First-principles data

We ran r2SCAN meta-GGA on W2IrNiCu2Al2 (P-4m2) and found that its density is 12.30 g/cm3, its mean nearest-neighbour distance is 2.580 Å, its lattice parameter a is 4.085 Å, its cell parameter along the c axis is 6.468 Å and its average nearest-neighbor distance at the 14-coordinate W site is 2.776 Å. We ran r2SCAN meta-GGA on Cs2PdF3Cl (Amm2) and found that its V/N is 26.2 Å3/atom. We ran HSE06 hybrid DFT on Pb4ZnS3Se2 (I4mm) and found that its electron band mass is 0.24 m_e. When Pb3ZnS2Se2 (R3m) is calculated with r²SCAN+SOC, the directional harmonic mean hole mass ⟨1/m_h*⟩⁻¹ is 0.414 m_e. When ordered Hf0.5Zr0.5O2 (Pc) ((001) in-plane biaxial strain of +1%, no out-of-plane cell relaxation) is calculated with HSE06+BSE, the E_b (lowest direct exciton) is 0.621 eV, the E_opt (first bright exciton) is 5.182 eV and the n(589 nm) with excitonic effects is 2.302. When Li3NbO4 (I4/mmm) (+1.5% biaxial strain in the (110) plane) is calculated with vdW-DF2, the V/N is 9.9 Å3/atom. In experiments on unstrained Li3NbO4 (C2/m), the volume is 9.39 Å³/atom (20 K, diffraction). We ran HSE12 on HfTiN2O (I4mm) and found that its computed band gap is 2.52 eV. We ran DFT (PBEsol) on MnAuNi (I4mm) (remark: not the ground state) and found that its lowest q = 0 optical phonon frequency ν_opt (minus sign if imaginary) is 152.0 cm⁻¹. When NbTiRuC (P-6m2) is calculated with optB88-vdW, the computed band gap is 0.00 eV. We ran MS-PBEl on Ti6Ga2P (P-62m) and found that its computed band gap is 0.00 eV. When Pt2Te (P63/mmc) is calculated with vdW-DF-cx, the DOS within ~0.2 eV of E_F is 0.485 states/eV per atom. When CaO2 (Immm) (under 5 GPa pressure) is calculated with vdW-DF-cx, the V/N is 12.2 Å3/atom. When Ba2CaCl6 (P-62m) is calculated with TASK, the electron band mass is 0.62 m_e. We ran r2SCAN meta-GGA on ordered SnS0.5Te0.5 (R-3m) and found that its lowest q = 0 optical phonon frequency ν_opt (minus sign if imaginary) is -81.16 cm⁻¹. We ran PET-MAD-S 1.6 (machine-learned potential) on AuGaTe2 (I-42d) (remark: without LO-TO splitting) and found that its top zone-centre optical mode is 197 cm⁻¹. We ran rev-vdW-DF2 on SrZrO3 (C2/m) and found that its computed band gap is 3.68 eV. We ran DFT (PBEsol) on Mg2Pd3Sb (P-3m1) (biaxially strained by -1.2% in the (0001) plane) and found that its lowest q = 0 optical phonon frequency ν_opt (minus sign if imaginary) is 74.66 cm⁻¹. When Cu2Se (Pn-3m) is calculated with r2SCAN meta-GGA (remark: without LO-TO splitting), the top zone-centre optical mode is 334 cm⁻¹. We ran HSE06 hybrid DFT on Ni3In2Ge (P6/mmm) (biaxially strained by -2.4% in the (11-20) plane) (remark: without LO-TO splitting) and found that its top zone-centre optical mode is 316 cm⁻¹. When RbK4AuP2 (R-3m) is calculated with DFT (PBEsol), the lowest q = 0 optical phonon frequency ν_opt (minus sign if imaginary) is 43.88 cm⁻¹, the average high-frequency dielectric constant is 6.196 and the mean long-wavelength refractive index is 2.489. When Sc3LuO6 (P3m1) is calculated with MACE-MPA-0 (machine-learned potential), the C11 is 277.7 GPa, the C12 is 147.9 GPa, the C13 is 112.2 GPa, the C33 is 198.1 GPa and the C44 is 91.54 GPa. When Cs2SrMg2S4 (C2/m) ((001) in-plane biaxial strain of +1.6%, no out-of-plane cell relaxation) is calculated with r2SCAN meta-GGA, the lowest q = 0 optical phonon frequency ν_opt (minus sign if imaginary) is 35.81 cm⁻¹. We ran DFT (PBEsol) on Ba2LaZrO6 (C2/m) and found that its lowest q = 0 optical phonon frequency ν_opt (minus sign if imaginary) is 55.16 cm⁻¹. When NaRhS2 (P-3m1) is calculated with PBE0, the computed band gap is 2.82 eV. When Al4SnSiSe2 (I-4) is calculated with r2SCAN meta-GGA, the V/N is 25.1 Å3/atom. When ZrTi3Mo6Cr2 (R3m) is calculated with DFT (PBEsol), the lowest q = 0 optical phonon frequency ν_opt (minus sign if imaginary) is 110.8 cm⁻¹. We ran SevenNet-0 (machine-learned potential) on Pt2CuB (P-3m1) (remark: doubtful: it relaxed to a cell whose proportions differ from the given one's by over 8%) and found that its C11 is 212.1 GPa, its C12 is 182.7 GPa, its C13 is 191.9 GPa, its C33 is 220.3 GPa and its C44 is 92.70 GPa. When Sc6WO12 (R-3) is calculated with HISS, the V/N is 11.2 Å3/atom. Experimentally, Sc6WO12 (R-3) has a volume of 11.64 Å³/atom (diffraction). When NbF4 (I4/mmm) (+2% strain along the [100] axis, no transverse cell relaxation) is calculated with rVV10 (remark: without LO-TO splitting), the top zone-centre optical mode is 598 cm⁻¹. When BaSrS2O8 (P-3m1) is calculated with DFT (PBEsol), the average high-frequency dielectric constant is 2.504, the mean long-wavelength refractive index is 1.583 and the Δn (n_e − n_o) is -0.015. When Ni2In-type Co2Ge is calculated with PET-OMat-S (machine-learned potential), the V/N is 11.6 Å3/atom. We ran DFT (PBEsol) on Ta2Ni4Al3Ge3 (I4/mmm) (remark: without LO-TO splitting) and found that its top zone-centre optical mode is 324 cm⁻¹.